Pb2HfTiO6 (lead hafnium titanium oxide) in P4/mmm, at 10 GPa by PBEsol -> computed smallest direct gap 1.569 eV
w-boron nitride in P6_3mc, +1.5% biaxial strain in the (10-10) plane, other dimensions held by HSE06+D3(BJ) -> computed smallest direct gap 9.803 eV; vs experiment: BN (hexagonal (layered), P63/mmc): smallest direct gap 6.42 eV (film, 300 K, photocurrent excitation spectroscopy)